Calculated properties

According to PBE+U, FeCaSi2O6 hedenbergite has a largest atomic spin magnetic moment of 3.760 μ_B. At the DFT (r2SCAN) level, VFe2Ag3O6 (No. 12) shows a largest atomic spin magnetic moment of 4.090 μ_B. At the DFT (r2SCAN) level, InMnBaF7 (No. 15) shows a largest atomic spin magnetic moment of 4.600 μ_B. At the DFT-PBE level, ZnMnS2 (No. 8) (-0.75% biaxial strain parallel to (001)) shows a largest atomic spin magnetic moment of 4.116 μ_B. Experimentally, Ni (Fm-3m) has an ordered moment of 0.6 μB (for Ni, reduced to saturation at 0 K). At the DFT-PBE level, Ni (Fm-3m) (spins ferromagnetic) shows a largest atomic spin magnetic moment of 0.649 μ_B. According to DFT (r2SCAN), BiMn2Lu2O7 (No. 36) has a largest atomic spin magnetic moment of 4.130 μ_B. At the DFT (r2SCAN) level, Li2MnV3O8 (P63mc) shows a largest atomic spin magnetic moment of 4.162 μ_B. According to PBEsol+U, CrWO6 (No. 123) (-1% biaxial strain parallel to (001)) (remark: doubtful) has a largest atomic spin magnetic moment of 0.458 μ_B.